Computed values

hybrid DFT (HSE06) run on Y3CuZn2 in P4/mmm finished: mean atomic volume = 23 Å^3/atom
DFT (LDA) run on MnPd5 in Cmmm finished: mean atomic volume = 14 Å^3/atom
DFT (PBEsol) run on NaAlSnTeSe3 in P1, at 2 GPa finished: mean atomic volume = 27 Å^3/atom
PET-OMAD-S (machine-learned potential) run on Cu4TiTe4 in I-42m, at 4 GPa finished: mean atomic volume = 22 Å^3/atom
DFT (r2SCAN) run on Au3AgZn4 in R-3m, P = 5 GPa finished: mean atomic volume = 15 Å^3/atom
GFN1-xTB (tight binding) run on 3R-moly disulfide in R3m, P = 2 GPa (remark: doubtful: it relaxed to a cell whose proportions differ from the given one's by over 8%) finished: mean atomic volume = 17 Å^3/atom; vs expt.: MoS2 (R3m) at ambient pressure: volume = 17.68 Å³/atom (diffraction)
rVV10 run on ZrSSe in R-3m finished: mean atomic volume = 25 Å^3/atom
hybrid DFT (HSE06) run on yuanjiangite (AuSn), uniaxially strained by +2% along [1-100] finished: mean atomic volume = 23 Å^3/atom; vs expt.: unstrained AuSn (P63/mmc): volume = 22.35 Å³/atom (diffraction)
r2SCAN+D3(BJ)-ATM run on roquesite (copper indium disulfide) finished: mean atomic volume = 21 Å^3/atom; vs expt.: volume = 21.22 Å³/atom (diffraction)
MACE-MPA-0 (machine-learned potential) run on LiBaSrO6I in R3 finished: mean atomic volume = 14 Å^3/atom
MACE-MPA-0 (machine-learned potential) run on Zr5Hg in P4/mmm finished: mean atomic volume = 23 Å^3/atom
DFT (LDA) run on In4O4I3Br in Cm finished: mean atomic volume = 22 Å^3/atom
SevenNet-l3i5 (machine-learned potential) run on Ca2La4Sn2ON in I4/mmm finished: mean atomic volume = 25 Å^3/atom
DFT (r2SCAN) run on cubic indium mononitride, (110) plane strained biaxially by -4.5% finished: mean atomic volume = 15 Å^3/atom; vs expt.: unstrained InN (P63mc): volume = 15.39 Å³/atom (diffraction)
hybrid DFT (HSE06) run on CuYSn in P63mc finished: mean atomic volume = 22 Å^3/atom
PBEsol+D3 run on B3 aluminum monophosphide, uniaxially strained by +1% along [110] finished: mean atomic volume = 20 Å^3/atom
DFT (r2SCAN) run on Mg2ZnAl6 in C2/m finished: mean atomic volume = 18 Å^3/atom
N12 run on CrNi2Ag in P4/mmm finished: mean atomic volume = 12 Å^3/atom
DFT (LDA) run on Sn2C3Si3 in Cmm2 finished: mean atomic volume = 15 Å^3/atom
MACE-MPA-0+D3(BJ) (machine-learned potential) run on BiSb3STe5 in Pm finished: mean atomic volume = 31 Å^3/atom
DFT (PBEsol) run on SrLaLiSSe2 in Cmcm finished: mean atomic volume = 25 Å^3/atom
DFT (r2SCAN) run on In7NP6 in R3m finished: mean atomic volume = 24 Å^3/atom
HISS run on MoPt2 in Immm, (100) plane strained biaxially by -1.6% finished: mean atomic volume = 14 Å^3/atom; vs expt.: unstrained MoPt2 (Immm): volume = 15.06 Å³/atom (diffraction)
PBEsol+D3 run on cubic perovskite cesium cadmium trichloride finished: mean atomic volume = 28 Å^3/atom; vs expt.: volume = 28.12 Å³/atom (diffraction)